Computed values

According to r2SCAN, Ca1 Mn2 O4 (Pbcm) has a longitudinal elastic wave velocity of 6.98 km/s, a transverse sound velocity vt of 4.07 km/s and a Debye temperature of 604 K.
At the PBE level, Na2 O1 Sb2 Ti2 (I4/mmm) shows a longitudinal elastic wave velocity of 4.34 km/s, a transverse sound velocity vt of 2.39 km/s and a Debye temperature of 285 K. In the lab, it shows a Debye temperature of 209 K (calorimetric, low-temperature heat capacity fit).
According to r2SCAN, B1 Li2 Pd3 (P4₃32) has a longitudinal elastic wave velocity of 4.82 km/s and a Debye temperature of 294 K. In experiments on it, the Debye temperature is 221 K (cubic, calorimetric, low-temperature fit, normal state at 7 T, heat capacity).
According to optB88-vdW, tetragonal TlInTe2 (I4/mcm) has a longitudinal elastic wave velocity of 2.43 km/s, a transverse sound velocity vt of 1.37 km/s and a Debye temperature of 140 K. Experiment gives it a Debye temperature of 148 K (TlSe type).